Task: estimate the r²SCAN result for PtSi4Ti [Amm2, #38].
Answer: density of states within about 0.2 eV of the Fermi level 0.468 states/eV per atom

Task: estimate the PBE result for Na3Li3P2 [P3m1].
Answer: density 1.617 g/cm³, mean distance to the nearest neighbour 2.688 Å, lattice constant a 4.675 Å, lattice constant c 8.234 Å and mean distance from the P site to its 11 nearest neighbours 2.892 Å

Task: estimate the PBE+D3(BJ) result for Mo3ReS7Se [P3m1, #156] ((0001) plane strained biaxially by -2%).
Answer: magnetic moment 0.0 μB per atom

Q: What does PBE0 give for ScGaN2 [P3m1] (on the lattice of ScAlN2)?
A: The calculated band gap is 4.3 eV.

Task: estimate the GFN1-xTB (tight binding) result for W [Im-3m].
Answer: longitudinal speed of sound in a polycrystal 5.152 km/s, transverse speed of sound in a polycrystal 2.820 km/s and elastic Debye temperature 363.5 K
Experiment gives it a longitudinal speed of sound of 5.41 km/s (bulk (plate) velocity, drawn), a transverse speed of sound of 2.89 km/s (ultrasonic) and a Debye temperature of 400 K (calorimetric, low-temperature limit).

Task: estimate the PBEsol result for Pd3Ni3GeSi2 [P-6] (at 4 GPa).
Answer: volume 12 Å³ per atom

Task: estimate the PBEsol result for silver bifluoride (AgHF2) [R-3m, #166].
Answer: elastic constant C11 46.23 GPa, elastic constant C12 42.10 GPa, elastic constant C13 49.69 GPa, elastic constant C33 71.59 GPa and elastic constant C44 3.51 GPa

Q: What does PBEsol give for wurtzite aluminum nitride?
A: The bulk modulus is 201 GPa.
Experiment gives it a bulk modulus of 194 GPa (4-coordinated).

Q: What does PBE give for SiSn [P3m1, #156] ((0001) plane strained biaxially by -1%)?
A: The energy relative to the unstrained cell is 2.423 meV/atom and the mean in-plane stress, positive in tension is -1.411 GPa.

Task: estimate the PET-OMAD-S (machine-learned potential) result for NbScTe2 [P-3m1, #164].
Answer: bulk modulus 93 GPa

Q: What does WC give for Ti3CoSi8 [Pm-3m]?
A: The density of states within about 0.4 eV of the Fermi level is 0.643 states/eV per atom.

Q: What does r²SCAN give for CNbSiTi [R3m, #160]?
A: The density of states within about 0.2 eV of the Fermi level is 0.571 states/eV per atom and the mean Fermi velocity is 4.438 10⁵ m/s.

Task: estimate the PBEsol result for IrTh [Cmcm, #63].
Answer: density of states within about 0.2 eV of the Fermi level 0.598 states/eV per atom, mean Fermi velocity 6.107 10⁵ m/s, shear modulus (Hill average) 24.26 GPa, Young's modulus (Hill average) 68.99 GPa, Poisson's ratio (Hill average) 0.422 and longitudinal speed of sound in a polycrystal 3.406 km/s

Task: estimate the PBE+D3(BJ) result for 14H-silicon carbide (remark: doubtful: it includes the strain energy of another functional's geometry).
Answer: formation energy -0.3 eV per atom
Experiment gives SiC (3C, F-43m) a formation enthalpy of -62.7 kJ/mol (298 K).

Task: estimate the PBE result for Mn2SeTe [P3m1, #156] (antiferromagnetic order between adjacent (11-20) planes) (remark: doubtful: it includes the strain energy of another functional's geometry).
Answer: energy relative to the ferromagnetic start -189.1 meV per Mn atom

Task: estimate the r²SCAN result for hcp cadmium (remark: without LO-TO splitting).
Answer: highest zone-center phonon 87 cm⁻¹

Task: estimate the r2SCAN+D3(BJ) result for Ga3N2P [Amm2, #38].
Answer: formation energy 0.0 eV per atom

Task: estimate the PET-MAD-S 1.6 (machine-learned potential) result for W4MoN5 [Cm] (+2% uniaxial strain along [100]).
Answer: energy relative to the unstrained cell 4.228 meV/atom and uniaxial stress, positive in tension 6.729 GPa

Task: estimate the AM05 result for open-framework silicon (Si24).
Answer: calculated smallest direct gap 0.541 eV
In the lab, it shows a smallest direct gap of 1.39 eV (powder, optical absorption edge).

Task: estimate the GFN1-xTB (tight binding) result for Pb4Se5Sn [I4/mmm, #139] (remark: without LO-TO splitting).
Answer: highest zone-center phonon 187 cm⁻¹
In experiments on Pb0.8Sn0.2Se (alloy, Fm-3m), the highest zone-centre phonon is 49 cm⁻¹ (film, 300 K, infrared reflectance).

Q: What does HSE06@PBE give for FNa2S2Y [Cmmm, #65]?
A: The calculated band gap is 2.4 eV.

Task: estimate the MACE-MPA-0 (machine-learned potential) result for H2HfO6Te [R-3, #148].
Answer: formation energy -1.7 eV per atom

Task: estimate the EAM (force field) result for hcp magnesium [P63/mmc, #194] (+0.75% uniaxial deformation along [11-20]) (remark: without LO-TO splitting).
Answer: highest zone-center phonon 321 cm⁻¹
When unstrained Mg (hcp, P63/mmc) is measured, the highest zone-centre phonon is 7.23 THz, or 241 cm⁻¹ (290 K, Γ3+ mode, from force-constant fit to measured phonon data).

Q: What does PBE give for SSe2Te2Zn5 [R3m, #160] (+2.4% uniaxial deformation along [11-20]) (remark: doubtful: the differences between the cells may be largely numerical noise or rounding)?
A: The hole mass (harmonic mean over directions) is 0.192 m_e.

Q: What does GW (G0W0@PBE) give for rhombohedral barium titanate ((0001) plane strained biaxially by -3%)?
A: The calculated smallest direct gap is 4.222 eV.
In experiments on unstrained BaTiO3 (tetragonal, P4mm), the smallest direct gap is 3.13 eV (single crystal, 298 K, from k^2 extrapolation, optical absorption edge).

Task: estimate the PBEsol+U result for europium sulfide (EuS) [Fm-3m, #225].
Answer: magnetic moment 3.5 μB per atom
Experiment gives EuS (Fm-3m) a saturation moment per atom of 3.42 μB.

Task: estimate the PBEsol result for OSW [Cmmm, #65] (+1% uniaxial deformation along [100]).
Answer: lattice constant a 6.970 Å, lattice constant b 8.416 Å, lattice constant c 2.897 Å, density 9.063 g/cm³, mean distance to the nearest neighbour 2.124 Å and shortest distance from S to its first shell of neighbours 2.332 Å

Task: estimate the GW (G0W0@PBE) result for TiSiO4 [Cmmm].
Answer: calculated band gap 2.9 eV

Q: What does vdW-DF give for diplatinum silicide (Pt2Si) [I4/mmm, #139] (under biaxial strain of +3.6% in the (110) plane, other dimensions fixed) (remark: doubtful: the differences between the cells may be largely numerical noise or rounding; without LO-TO splitting)?
A: The highest zone-center phonon is 242 cm⁻¹.

Task: estimate the PBE+D3(BJ) result for AsNbSe2Te2 [P-6m2].
Answer: formation energy -0.3 eV per atom

Task: estimate the PET-OMat-S (machine-learned potential) result for C2NbTa [P-6m2, #187].
Answer: shear modulus (Hill average) 56.30 GPa and Young's modulus (Hill average) 156.1 GPa

Q: What does PBEsol give for O8SiSn3 [R-3, #148] ((0001) plane strained biaxially by +1%)?
A: The strain normal to the (0001) plane is -0.513 %.